Within r²SCAN, strontium molybdenum fluoride (SrMoF6) [I4/m, #87] is found to have a volume of 20.8 Å³/atom.
sodium rhodium hydride (NaRh2H6) [P-6m2, #187] was studied in r²SCAN (remark: the magnetic order is undecided), where its net magnetic moment equals 0.05 μB/atom.
barium zinc antimonide (Ba2ZnSb2) [Ibam, #72] was studied in r²SCAN, where its volume equals 36.2 Å³/atom. When it is measured, the volume is 35.37 Å³/atom (200 K, diffraction).
Within r²SCAN, europium cobalt silicide (EuCo2Si2) [I4/mmm, #139] is found to have a density of 7.09 g/cm³, an energy above competing phases of -75 meV/atom, a cohesive energy of 4.77 eV/atom and a states at Fermi level of 0.68 per eV per atom.
GdCr2GeSi [I4mm, #107] was studied in r²SCAN, where its density equals 6.78 g/cm³, its energy above competing phases equals -36 meV/atom, its cohesive energy equals 4.43 eV/atom and its states at Fermi level equals 0.44 per eV per atom.
Within r²SCAN linear response, mean field, K2NiMnCl6 [P4/m] (transition: Néel) is found to have a mean-field Néel temperature by linear response of 377 K.
Within r²SCAN, LiPaO3 [Immm] is found to have a density of 7.94 g/cm³ and a cohesive energy of 6.62 eV/atom.
Within r²SCAN, AlF3 [Cmmm] is found to have a formation energy of -3.82 eV/atom. Experiment gives AlF3 (R-3c) a formation enthalpy of -1510 kJ/mol (298 K).